Task: estimate the r²SCAN+U result for sodium nickel phosphate (NaNiPO4) (space group Fdd2, orthorhombic).
Answer: calculated Eg (direct) 3.59 eV

Task: estimate the r²SCANh result for Mn4Mg5Li22N18 (space group P1, triclinic).
Answer: calculated Eg (direct) 0.84 eV, volumetric mass density 2.57 g/cm3 and energy relative to competing phases 60 meV atom⁻¹

Task: estimate the r2SCAN result for InLiF4 (space group I4_1/a, tetragonal).
Answer: calculated Eg (direct) 5.56 eV

Task: estimate the HSE06+D3 result for molybdenum tribromide (MoBr3) (space group R-3c, rhombohedral).
Answer: calculated Eg (direct) 2.34 eV, volumetric mass density 5.56 g/cm3 and energy relative to competing phases 92 meV atom⁻¹
When MoBr3 (phase not stated) is measured, the density is 4.89 g/cm³.

Q: What does r²SCAN+U give for Mo20O49 (space group P1, triclinic)?
A: The calculated Eg (direct) is 1.85 eV.

Task: estimate the r²SCAN+U result for FeO3 (space group C2/m, monoclinic).
Answer: calculated Eg (direct) 0.74 eV

Q: What does r2SCAN give for Al2ZnSrS5 (space group P2_1, monoclinic)?
A: The calculated Eg (direct) is 3.13 eV.

Q: What does HSE06 give for RbBaLuTeO6 (space group F-43m)?
A: The calculated Eg (direct) is 4.57 eV.

Task: estimate the r²SCAN+rVV10 result for WZrS5 (space group P1, triclinic).
Answer: calculated Eg (direct) 0.91 eV

Q: What does r2SCAN give for MnNa2N2 (space group Ibam, orthorhombic)?
A: The calculated Eg (direct) is 1.30 eV.

Q: What does HSE06 give for BiRhScLi (space group F-43m, cubic)?
A: The calculated Eg (direct) is 0.64 eV.

Task: estimate the HSE06+D3 result for CdTe (space group Pbam).
Answer: calculated Eg (direct) 1.70 eV, calculated band gap with SOC 1.44 eV, volumetric mass density 6.05 g/cm3 and energy relative to competing phases 31 meV atom⁻¹
Measurements on CdTe (F-43m) find a band gap of 1.45 eV (298 K) and a band gap of 1.47 eV (300 K). Measurements on CdTe (cubic, F-43m) find a density of 5.86 g/cm³.

Task: estimate the HSE06 result for InZn2AsN4 (space group I-42m, tetragonal).
Answer: calculated Eg (direct) 2.16 eV

Task: estimate the r2SCAN result for W3N5 (space group C2, monoclinic).
Answer: calculated Eg (direct) 0.56 eV

Q: What does HSE06 give for Y3Gd2CaNaO5Br2Cl4 (space group Cm, monoclinic)?
A: The calculated Eg (direct) is 0.90 eV.

Q: What does r2SCAN give for Sr4Y2Se12P2 (space group P1, triclinic)?
A: The calculated Eg (direct) is 1.87 eV.

Task: estimate the HSE06 result for LiYTeS (space group R3m).
Answer: calculated Eg (direct) 2.91 eV and calculated band gap with SOC 1.44 eV

Q: What does r²SCANh give for CdTeO2F2 (space group I4_1md, tetragonal)?
A: The calculated Eg (direct) is 4.74 eV, the calculated band gap with SOC is 4.70 eV, the volumetric mass density is 5.50 g/cm3 and the energy relative to competing phases is 119 meV atom⁻¹.

Task: estimate the r²SCAN+U result for Na2CrF4 (space group P21/c).
Answer: calculated Eg (direct) 2.58 eV

Q: What does r²SCAN+U+rVV10 give for ZnSbF6 (space group P-1, triclinic) (spin polarisation off)?
A: The calculated Eg (direct) is 5.23 eV.

Task: estimate the HSE06 result for CHF3 (space group R3m, rhombohedral).
Answer: calculated Eg (direct) 11.52 eV

Q: What does HSE06 give for ZrTiO4 (space group Cmcm)?
A: The calculated Eg (direct) is 5.04 eV.
When ZrTiO4 (alloy, Pbcn) is measured, the band gap is 3.65 eV (diffuse reflectance at room temperature).

Q: What does r²SCAN+U give for RuZn3O5 (space group Pmma, orthorhombic)?
A: The calculated Eg (direct) is 1.59 eV.

Q: What does r²SCAN+U give for Mn2VF6 (space group P-31m)?
A: The calculated Eg (direct) is 2.56 eV.